First-principles data

CoP [No. 194]; AM05; density of states within about 0.2 eV of the Fermi level: 0.545 states/eV per atom; mean Fermi velocity: 5.143 10⁵ m/s
GeO7SiY2 [No. 8]; PBE0@PBE; theoretical band gap: 7.13 eV
CaCr4Cu3O12 [No. 204]; PBE+U; energy of formation: -1.89 eV/atom
W3MoO12 [P4/mmm], -2% uniaxial strain along [100]; DFT-PBEsol; theoretical band gap: 0.15 eV
A15 GeV3 [No. 223]; DFT-PBEsol; volume: 13.1 Å³/atom; vs measured: volume = 13.61 Å³/atom (diffraction)
HfNb2Si8Ta [No. 44]; DFT-PBEsol; energy of formation: -0.49 eV/atom
2H-Se2W, P = 6 GPa; GFN1-xTB (tight binding); lowest optical phonon at the zone centre (negative if imaginary): 39.79 cm⁻¹
Br3Cl3CsPtRb [No. 160]; DFT-PBE; volume: 33.9 Å³/atom
Li2O6TiW [No. 83]; PET-MAD-S 1.6 (machine-learned potential) (remark: without LO-TO splitting); top optical phonon: 887 cm-1
Ge2NiPd2Si [No. 115], (001) biaxial strain, ε = -2.4%; SevenNet-l3i5 (machine-learned potential); energy relative to the unstrained cell: 4.780 meV/atom; mean in-plane stress, positive in tension: -2.036 GPa
Br2KNa [No. 164]; DFT-PBEsol; mean electron mass: 0.34 m_e
CaCl2 [P42/mnm], at 3 GPa; WC; mean electron mass: 0.85 m_e
BiNaO6Ti2 [No. 99]; DFT (r2SCAN); volume: 12.5 Å³/atom
MoS2, sheet, ε_biax = -1.2% in plane; DFT-PBEsol; mean distance to the nearest neighbour: 2.383 Å; height between the outermost atoms: 3.144 Å; shortest distance from S to its first shell of neighbours: 2.383 Å; longest distance from S to its first shell of neighbours: 2.383 Å
AlBSb2 [No. 160]; DFT-PBE; volume: 24.2 Å³/atom
NaCoZr2F11 [C2/m], +2% uniaxial strain along [010]; DFT-PBEsol; largest spin moment on one atom: 2.561 μB; uniaxial stress, positive in tension: 2.397 GPa
GaAlN2 [P3m1], -1.5% uniaxial strain along [11-20]; LAK; theoretical smallest direct gap: 3.930 eV
RuCoNi2Si8 [P2/m]; DFT (r2SCAN) (remark: doubtful: it includes the strain energy of another functional's geometry); energy of formation: -0.37 eV/atom
Se [No. 12], P = 1 GPa; DFT (r2SCAN); mean Fermi velocity: 5.940 10⁵ m/s
Cd6SSeTe4 [No. 143]; DFT (LDA); mean electron mass: 0.05 m_e
BaCaHfTiO6 [I-4]; MACE-MPA-0 (machine-learned potential); energy of formation: -3.35 eV/atom
CdMg2Te4Zn [No. 6], Pm ordering, 62% unlike pairs; DFT-PBEsol (remark: doubtful: it includes the strain energy of another functional's geometry); energy relative to the Pm order with 46% unlike pairs: 1.831 meV/atom
orthorhombic BaO3Ti; RPBE; theoretical smallest direct gap: 3.167 eV; vs measured: BaO3Ti (tetragonal, P4mm): smallest direct gap = 3.13 eV (single crystal, 298 K, from k^2 extrapolation, optical absorption edge)
Bi2FeMnO6 [No. 146], (0001) biaxial strain, ε = +2%; DFT-PBEsol; density of states within about 0.2 eV of the Fermi level: 0.397 states/eV per atom; spin polarisation near the Fermi level: -94.08 %; largest spin moment on one atom: 3.480 μB; energy relative to the unstrained cell: 6.747 meV/atom; mean in-plane stress, positive in tension: 4.927 GPa